{"compound": "NbSe2", "space_group": "P63mc", "method": "r²SCAN+D3(BJ)", "volume [Å³ per atom]": 21.8, "experimental value": "NbSe2 (P-6m2): volume 22.24 Å³/atom (diffraction)"}
{"compound": "Mo2RuNiSi2", "space_group": "Ima2", "method": "PBEsol+DMFT", "largest lasting moment of a d shell in the paramagnet [μB]": 0.420, "largest instantaneous moment of a d shell [μB]": 1.836, "mass enhancement of the quasiparticles": 1.222}
{"compound": "rhombohedral LiYTi2O6", "space_group": "R3", "method": "DFT-PBEsol", "formation energy [eV per atom]": -3.15}
{"compound": "tetragonal CuAl8", "space_group": "I4/mmm", "system": "lattice parameters set to NbAl8 values", "method": "HISS", "density of states within about 0.2 eV of the Fermi level [states/eV per atom]": 0.276}
{"compound": "trigonal RaMgBiH", "space_group": "P3m1", "method": "PET-MAD-S 1.6 (machine-learned potential)", "shear modulus (Hill average) [GPa]": 14.83, "Young's modulus (Hill average) [GPa]": 38.95, "elastic constant C11 [GPa]": 61.44, "elastic constant C12 [GPa]": 24.86, "elastic constant C13 [GPa]": 25.05, "elastic constant C33 [GPa]": 43.58}
{"compound": "tetragonal Al2GeSe", "space_group": "I-42d", "system": "(001) in-plane biaxial strain of -2.4%", "method": "DD-r²SCANH", "calculated smallest direct gap [eV]": 2.164}
{"compound": "tetragonal Ta4AlPb", "space_group": "I422", "method": "PET-OMAD-S (machine-learned potential)", "elastic constant C44 [GPa]": 59.78, "Poisson's ratio (Hill average)": 0.323, "longitudinal speed of sound in a polycrystal [km/s]": 4.211, "transverse speed of sound in a polycrystal [km/s]": 2.154, "elastic Debye temperature [K]": 271.7}
{"compound": "PdCuSn6", "space_group": "R-3", "method": "MACE-MPA-0 (machine-learned potential)", "elastic constant C44 [GPa]": 9.61, "Poisson's ratio (Hill average)": 0.438, "longitudinal speed of sound in a polycrystal [km/s]": 2.836, "transverse speed of sound in a polycrystal [km/s]": 0.944, "elastic Debye temperature [K]": 110.1}
{"compound": "monoclinic Ba2Si3O8", "space_group": "P21", "system": "(001) in-plane biaxial strain of -1.5%", "method": "GW (G0W0 from PBEsol)", "calculated band gap [eV]": 6.77}
{"compound": "monoclinic Ga3PAs2", "space_group": "C2/m", "system": "C2/m ordering, 56% unlike pairs", "method": "DFT-HSE06", "density of states within about 0.4 eV of the Fermi level [states/eV per atom]": 0.397}
{"compound": "rhombohedral AgInSe2", "space_group": "R-3m", "method": "DFT (LDA)", "density of states within about 0.2 eV of the Fermi level [states/eV per atom]": 0.375, "mean Fermi velocity [10⁵ m/s]": 4.705, "shear modulus (Hill average) [GPa]": 27.54, "Young's modulus (Hill average) [GPa]": 74.18, "elastic constant C11 [GPa]": 121.6, "elastic constant C12 [GPa]": 57.14}
{"compound": "triclinic CuWO4", "system": "at 6 GPa", "method": "DFT-r2SCAN", "remark": "doubtful: the cell's symmetry or starting geometry may have kept it from a lower structure", "lattice constant a [Å]": 4.538, "lattice constant b [Å]": 4.899, "lattice constant c [Å]": 5.604, "density [g/cm³]": 8.299, "mean distance to the nearest neighbour [Å]": 1.872, "shortest distance from O to its first shell of neighbours [Å]": 1.805, "experimental value": "CuWO4 (P-1) at ambient pressure: density 7.5 g/cm³ (298 K); CuWO4 (triclinic cuproscheelite, P-1): a = 4.709, b = 5.845, c = 4.884 Å (powder x-ray diffraction, on the paper's own axes)"}
{"compound": "Sn5Ge3O8", "space_group": "P4mm", "system": "-2.4% biaxial strain in the (001) plane", "method": "vdW-DF-cx", "calculated band gap [eV]": 0.24}
{"compound": "Fe3Al4", "space_group": "I4/mmm", "method": "SOGGA", "volume [Å³ per atom]": 12.3}
{"compound": "cubic Cu2TiO4", "space_group": "Fd-3m", "method": "DFT-r2SCAN", "formation energy [eV per atom]": -1.73}
{"compound": "MgCdZn2O4", "space_group": "R3m", "system": "-2% uniaxial strain along [0001]", "method": "DFT-r2SCAN", "mean transverse strain [%]": 0.649}
{"compound": "tetragonal LaIr2GaSi", "space_group": "I4mm", "method": "rMS-RPBEl", "density of states within about 0.2 eV of the Fermi level [states/eV per atom]": 0.420}
{"compound": "hexagonal ZnTe", "space_group": "P63/mmc", "method": "DFT-PBEsol", "volume [Å³ per atom]": 28.1, "experimental value": "ZnTe (F-43m): volume 28.22 Å³/atom (diffraction)"}
{"compound": "monoclinic ordered W0.5Mo0.5Se0.25Te1.75", "space_group": "Cm", "system": "+2% biaxial strain parallel to (100), zero out-of-plane strain", "method": "rev-vdW-DF2", "energy relative to the unstrained cell [meV/atom]": 9.465, "mean in-plane stress, positive in tension [GPa]": 3.019}
{"compound": "orthorhombic FeCoPt", "space_group": "Pnma", "system": "lattice parameters set to FeCoNi values", "method": "DFT-HSE06", "density of states within about 0.4 eV of the Fermi level [states/eV per atom]": 0.368, "spin polarisation near the Fermi level [%]": -34.26, "largest spin moment on one atom [μB]": 3.319}
{"compound": "tetragonal Cd2ZnGe2O7", "space_group": "P-421m", "method": "DFT-PBEsol", "formation energy [eV per atom]": -1.40}
{"compound": "rhombohedral CuIn2Bi", "space_group": "R3m", "system": "(0001) in-plane biaxial strain of -1.2%", "method": "DFT-r2SCAN", "lattice constant a [Å]": 4.333, "lattice constant c [Å]": 18.09, "density [g/cm³]": 8.507, "mean distance to the nearest neighbour [Å]": 2.733, "shortest distance from Bi to its first shell of neighbours [Å]": 2.821, "longest distance from Bi to its first shell of neighbours [Å]": 3.226}
{"compound": "tetragonal YTi2B2", "space_group": "I4/mmm", "system": "lattice parameters set to LaTi2B2 values", "method": "DFT (LDA)", "density of states within about 0.2 eV of the Fermi level [states/eV per atom]": 0.919}
{"compound": "orthorhombic CSe2", "space_group": "Pnma", "method": "r²SCAN+D3(BJ)", "density [g/cm³]": 3.219, "mean distance to the nearest neighbour [Å]": 1.692, "lattice constant b [Å]": 6.796, "lattice constant c [Å]": 5.934, "mean distance from the Se site to its first shell of neighbours [Å]": 1.692}
{"compound": "monoclinic NbPtAg3Pd", "space_group": "Pm", "system": "Pm-ordered", "method": "DFT-r2SCAN", "volume [Å³ per atom]": 16.5}
{"compound": "C8H6BrN3O2", "space_group": "P-1", "system": "at 2 GPa", "method": "r²SCAN+D3(BJ)", "volume [Å³ per atom]": 9.6, "experimental value": "C8H6BrN3O2 (P-1) at ambient pressure: volume 11.27 Å³/atom (298 K, diffraction)"}
{"compound": "rhombohedral Ga2AlB2P5", "space_group": "R3m", "system": "R3m ordering, 36% unlike pairs", "method": "GAM", "remark": "doubtful: it includes the strain energy of another functional's geometry", "energy relative to the R3m order with 14% unlike pairs [meV/atom]": 4.926}
{"compound": "monoclinic SrAl2O4", "method": "MACE-MPA-0+D3(BJ) (machine-learned potential)", "volume [Å³ per atom]": 13.9, "experimental value": "volume 13.71 Å³/atom (diffraction)"}
{"compound": "orthorhombic Nb3MoN3", "space_group": "Immm", "method": "DFT-PBEsol", "volume [Å³ per atom]": 11.4}
{"compound": "1T-TiTe2", "space_group": "P-3m1", "method": "DFT-r2SCAN", "density of states within about 0.2 eV of the Fermi level [states/eV per atom]": 0.421, "mean Fermi velocity [10⁵ m/s]": 4.036}
{"compound": "tetragonal ordered Zr0.5Ti0.5GeO4", "space_group": "I-4", "system": "(001) in-plane biaxial strain of +2.4%", "method": "optB88-vdW", "hole mass (harmonic mean over directions) [m_e]": 1.015}
{"compound": "Sc2SiSe", "space_group": "R-3m", "method": "DFT-r2SCAN", "lattice constant a [Å]": 3.852, "lattice constant c [Å]": 19.35, "density [g/cm³]": 3.947, "mean distance to the nearest neighbour [Å]": 2.721, "shortest distance from Sc to its first shell of neighbours [Å]": 2.694, "longest distance from Sc to its first shell of neighbours [Å]": 2.801}